DFT-PBEsol gives Ni2Cu2PtFe2 in C2/m a density of 11.17 g/cm³, a mean distance to the nearest neighbour of 2.472 Å, a lattice constant a of 8.125 Å, a lattice constant b of 3.583 Å, a lattice constant c of 5.674 Å and a β of the conventional cell of 97.18 °.
DFT-r2SCAN gives Ni3Pt7 in C2/m (spins alternating (010) planes) a density of 18.11 g/cm³ and a mean distance to the nearest neighbour of 2.650 Å.
DFT-HSE06 gives cubic perovskite CaSnO3 in Pm-3m a density of 5.314 g/cm³, a mean distance to the nearest neighbour of 2.173 Å, a lattice constant a of 4.013 Å and a mean distance from the Sn site to its 6 nearest neighbours of 2.006 Å. As measured, CaSnO3 (Pm-3m) has a = 3.8 Å (diffraction). As measured, CaSnO3 (perovskite type, Pnma) has a density of 5.572 g/cm³ (X-ray cell volume).
rVV10 gives C5H4P2O3Te2 in P-1 a density of 2.946 g/cm³, a mean distance to the nearest neighbour of 1.437 Å, a lattice constant a of 7.833 Å, a lattice constant b of 8.008 Å, a lattice constant c of 8.255 Å and a mean distance from the P site to its 2 nearest neighbours of 1.425 Å.